DFT results

## monoclinic LiRbI2O6 [Pm, monoclinic]
HSE12s results
computed bandgap energy: 4.92 eV

## tetragonal AuV8 [I4/mmm, tetragonal], +2% (001) biaxial strain, out-of-plane dimension fixed
PBEsol results
computed bandgap energy: 0.00 eV

## cubic FeLaF6 [Fm-3m, cubic], ε_biax = +1.6% in the (110) plane
HSE06 results
computed bandgap energy: 5.18 eV

## CaMg2Cd2 [I4/mmm]
LAK results
computed bandgap energy: 0.00 eV

## rock-salt MgTe, P = 2 GPa
QSGW results
computed bandgap energy: 1.66 eV
experimental value: MgTe (zincblende, F-43m) at ambient pressure: band gap 3.4 eV (direct, low temperature)

## tetragonal ZnYSi [I4_1md, tetragonal], lattice parameters set to LaZnSi values
N12 results
computed bandgap energy: 0.00 eV

## Sr2Ca4TeSe5 [C2], +2.25% shear strain between [100] and [010]
vdW-DF-C09 results
computed bandgap energy: 2.03 eV

## cubic NiMoNbTa [F-43m, cubic]
mBEEF results
computed bandgap energy: 0.00 eV

## monoclinic AgS [C2/m, monoclinic]
HSE06 results
remark: doubtful: it relaxed to a cell whose proportions differ from the given one's by over 8%
computed bandgap energy: 0.00 eV

## orthorhombic Zn4SSe2Te [Amm2, orthorhombic]
r2SCAN results
computed bandgap energy: 1.12 eV

## tetragonal InK2H5 [P4/mmm, tetragonal]
HSE06 results
computed bandgap energy: 2.16 eV

## Ti4PdAg [Cmmm]
OFR2 results
computed bandgap energy: 0.00 eV

## rhombohedral Al4InP4As [R3m, rhombohedral], +2% strain along [1-100], no Poisson relaxation
DD-RSH-CAM+SOC results
computed bandgap energy: 1.99 eV

## tetragonal Zn2PtMg3 [P4/mmm, tetragonal]
HISS results
computed bandgap energy: 0.00 eV

## cubic Zn2AgTi [Fm-3m, cubic], lattice parameters set to ZrAgZn2 values
PBEsol results
computed bandgap energy: 0.00 eV

## hexagonal CdSnSe2 [P6_3mc, hexagonal], lattice parameters set to SnZnSe2 values
sX-LDA results
remark: doubtful: the gap is so narrow that the bands may be crossed or inverted
computed bandgap energy: 0.11 eV

## VMo2AlN4 [P3m1]
HSE06 results
computed bandgap energy: 0.00 eV

## monoclinic InAlY2O6 [P2_1/c, monoclinic]
r2SCAN0+SOC results
computed bandgap energy: 7.05 eV

## monoclinic RuTa2CN2 [Pm, monoclinic]
HSE03+SOC results
computed bandgap energy: 0.00 eV

## orthorhombic AlInN2 [Pmn2_1, orthorhombic], -1.6% [010] uniaxial strain
HSE06 results
computed bandgap energy: 2.29 eV
experimental value: Al0.5In0.5N (alloy, wurtzite, P63mc): optical gap 2.56 eV (film, sputtered on sapphire, degenerate n-type 10^20-10^21 cm-3, Burstein-Moss shifted)

## hexagonal LiO [P-6m2, hexagonal]
r2SCAN results
computed bandgap energy: 2.35 eV
experimental value: LiO (P63/mmc): optical gap 3.0 eV (powder, 295 K, UV/Vis diffuse reflectance)

## cubic SnS [Fm-3m, cubic], lattice parameters set to ZnS values
v2-sregTM results
computed bandgap energy: 0.00 eV
experimental value: unstrained SnS (alpha-SnS, orthorhombic Pnma): band gap 1.05 eV

## Na2YScSeS3 [Pm]
PBEsol results
computed bandgap energy: 1.64 eV

## trigonal ZrHf2S3Te3 [P3m1, trigonal]
r2SCAN+rVV10 results
computed bandgap energy: 0.00 eV